1. ErPtP (F4̄3m): DFT (LDA) DOS within ~0.2 eV of EF 4.887 states/eV per atom, average band velocity magnitude at EF 0.321 10⁵ m/s, electron spin polarization in an energy window around EF -97.09 %, max. atomic spin moment ms 2.754 μ_B
2. In₄NP₃ (R3m), (0001) plane strained biaxially by +2%: r2SCAN+SOC (remark: doubtful: the average over energy may be far from the value at the Fermi level itself, and can even change the other way) DOS within ~0.2 eV of EF 0.039 states/eV per atom
3. Ta₄NbCN₄ (P3m1): PBEsol+SOC DOS within ~0.2 eV of EF 0.316 states/eV per atom
4. Cu₄Ni (C2/m): rev-vdW-DF2 DOS within ~0.2 eV of EF 0.420 states/eV per atom
5. CoPdP (P4/nmm): r2SCAN+rVV10 DOS within ~0.2 eV of EF 0.246 states/eV per atom
6. Ru2NiAl3 (P-3m1): rSCAN DOS within ~0.2 eV of EF 0.220 states/eV per atom
7. C11b molybdenum digermanide, uniaxial [001] strain of -0.8%: DFT (r2SCAN) DOS within ~0.2 eV of EF 0.138 states/eV per atom, E(ε) − E(0) 0.990 meV/atom, tension-positive uniaxial stress -2.872 GPa
8. Sc₂Ga (I4/mmm): hybrid DFT (HSE06) DOS within ~0.2 eV of EF 0.703 states/eV per atom, average band velocity magnitude at EF 3.669 10⁵ m/s, isotropic shear modulus μ (Hill approximation) 46.73 GPa, Young's modulus E in the Hill approximation 115.3 GPa, second-order elastic constant C11 127.3 GPa, second-order elastic constant C12 23.89 GPa
9. MoRh₆Al (P4/mmm): DFT (LDA) DOS within ~0.2 eV of EF 0.671 states/eV per atom
10. Nb₆NiGa (Pm3̄): BLYP DOS within ~0.2 eV of EF 1.437 states/eV per atom
11. rock-salt vanadium carbide, +3.38% shear, axes [110] and [001]: hybrid DFT (HSE06) DOS within ~0.2 eV of EF 0.410 states/eV per atom, average band velocity magnitude at EF 6.325 10⁵ m/s, E(ε) − E(0) 5.688 meV/atom, shear component of the stress tensor 6.737 GPa
12. In₂BNP₂ (Cm): rVV10 DOS within ~0.2 eV of EF 0.058 states/eV per atom
13. TaWN (P4/nmm): DFT-PBEsol DOS within ~0.2 eV of EF 0.246 states/eV per atom, isotropic shear modulus μ (Hill approximation) 189.7 GPa, Young's modulus E in the Hill approximation 480.6 GPa, second-order elastic constant C11 610.7 GPa, second-order elastic constant C12 231.1 GPa, second-order elastic constant C13 208.0 GPa
14. molybdenum monoarsenide (P4/nmm), constrained to the MoSi lattice: hybrid DFT (HSE06) DOS within ~0.2 eV of EF 0.333 states/eV per atom, average band velocity magnitude at EF 7.641 10⁵ m/s
15. AlSn₃Cu₂ (Fmm2), uniaxial [010] strain of -2.4%: DFT (r2SCAN) DOS within ~0.2 eV of EF 0.331 states/eV per atom, E(ε) − E(0) 3.437 meV/atom, tension-positive uniaxial stress -2.324 GPa
16. AlB2-type chromium diboride: SOGGA DOS within ~0.2 eV of EF 0.845 states/eV per atom, average band velocity magnitude at EF 2.815 10⁵ m/s, electron spin polarization in an energy window around EF 50.83 %, max. atomic spin moment ms 0.433 μ_B; vs experimental value: ordered moment 0.5 μB (hexagonal C32 (AlB2-type), single crystal, for Cr, neutron scattering)
17. Ti4CuC2Sb (P-6m2): DFT (r2SCAN) DOS within ~0.2 eV of EF 0.672 states/eV per atom
18. HfGeS (P4/nmm): LDA+SOC DOS within ~0.2 eV of EF 0.169 states/eV per atom
19. TiPt₂Ni (P4/mmm): SCAN DOS within ~0.2 eV of EF 0.242 states/eV per atom, average band velocity magnitude at EF 3.266 10⁵ m/s
20. MgTiAgIn (P4mm): LAK DOS within ~0.2 eV of EF 0.633 states/eV per atom, average band velocity magnitude at EF 4.041 10⁵ m/s
21. Hf₂Ta₂CN₃ (P3m1): DFT-PBEsol DOS within ~0.2 eV of EF 0.369 states/eV per atom, isotropic shear modulus μ (Hill approximation) 173.3 GPa, Young's modulus E in the Hill approximation 437.6 GPa, second-order elastic constant C11 576.0 GPa, second-order elastic constant C12 173.2 GPa, second-order elastic constant C13 169.1 GPa
22. MoAgGa₂ (P4/mmm): hybrid DFT (HSE06) DOS within ~0.2 eV of EF 0.378 states/eV per atom, isotropic shear modulus μ (Hill approximation) 64.42 GPa, Young's modulus E in the Hill approximation 169.1 GPa, second-order elastic constant C11 217.3 GPa, second-order elastic constant C12 114.3 GPa, second-order elastic constant C13 120.4 GPa
23. Sc₃Cu₂Zn (P4/mmm), uniaxial [110] strain of -1%: DFT-PBEsol DOS within ~0.2 eV of EF 0.747 states/eV per atom, E(ε) − E(0) 0.522 meV/atom, tension-positive uniaxial stress -1.246 GPa
24. Zr5RuAl4 (P4/mmm): DFT (r2SCAN) DOS within ~0.2 eV of EF 0.679 states/eV per atom
25. Ti3Pt (Pm-3n), +1.5% shear strain between [001] and [110]: hybrid DFT (HSE06) DOS within ~0.2 eV of EF 0.879 states/eV per atom, E(ε) − E(0) 0.550 meV/atom, shear component of the stress tensor 0.670 GPa
26. Ti₂NbNi (P4/mmm): vdW-DF-cx DOS within ~0.2 eV of EF 1.046 states/eV per atom, average band velocity magnitude at EF 3.138 10⁵ m/s
27. Ti₄C₅ (I4/m), constrained to the Ti₄N₅ lattice: DFT (r2SCAN) DOS within ~0.2 eV of EF 0.344 states/eV per atom
28. orthorhombic NiGe (Pnma), +2% uniaxial strain along [001]: r2SCAN+rVV10 DOS within ~0.2 eV of EF 0.319 states/eV per atom, E(ε) − E(0) 1.978 meV/atom, tension-positive uniaxial stress 2.303 GPa
29. VMoSi₃Ge (Cm), (100) plane strained biaxially by +4.5%: r2SCAN+SOC DOS within ~0.2 eV of EF 0.366 states/eV per atom, E(ε) − E(0) 63.48 meV/atom, mean in-plane stress σ∥ (positive = tensile) 15.42 GPa
30. β-zirconium monosilicide (Cmcm), uniaxial [010] strain of -1.2%: hybrid DFT (HSE06) DOS within ~0.2 eV of EF 0.211 states/eV per atom, E(ε) − E(0) 2.684 meV/atom, tension-positive uniaxial stress -4.144 GPa
31. D1a MoNi₄, (001) plane strained biaxially by -3%: DFT-PBEsol DOS within ~0.2 eV of EF 1.096 states/eV per atom, E(ε) − E(0) 20.67 meV/atom, mean in-plane stress σ∥ (positive = tensile) -10.19 GPa
32. HfNb2Mo (P4/mmm), +3% shear strain between [001] and [100]: rMS-RPBEl DOS within ~0.2 eV of EF 1.197 states/eV per atom, average band velocity magnitude at EF 4.250 10⁵ m/s, E(ε) − E(0) 1.873 meV/atom, shear component of the stress tensor 1.171 GPa